Simulation summary

Formula	Symmetry	System	Theory	Result	lab value
TiN (titanium nitride)	-	at 12 GPa	PET-OMat-S (machine-learned potential)	volume 9.2 Å³ per atom	TiN (Fm-3m) at ambient pressure: volume 9.51 Å³/atom (diffraction)
PtNiSi (platinum nickel silicide)	F$\bar{4}$3m, cubic	-1.5% biaxial strain in the (110) plane	GGA-PBEsol	density 11.53 g/cm³; mean distance to the nearest neighbour 2.341 Å; shortest distance from Si to its first shell of neighbours 2.336 Å; longest distance from Si to its first shell of neighbours 2.390 Å; strain normal to the (110) plane 1.850 %	-
CsBa2Br5	I4/mcm	-	PET-OMAD-S (machine-learned potential)	elastic constant C44 5.31 GPa; Poisson's ratio (Hill average) 0.244; longitudinal speed of sound in a polycrystal 2.314 km/s; transverse speed of sound in a polycrystal 1.347 km/s; elastic Debye temperature 134.1 K	-
HfVTaN3	P3m1	-	PET-OMat-S (machine-learned potential)	shear modulus (Hill average) 109.1 GPa; Young's modulus (Hill average) 286.9 GPa; elastic constant C11 384.7 GPa; elastic constant C12 162.9 GPa; elastic constant C13 217.8 GPa; elastic constant C33 356.7 GPa	-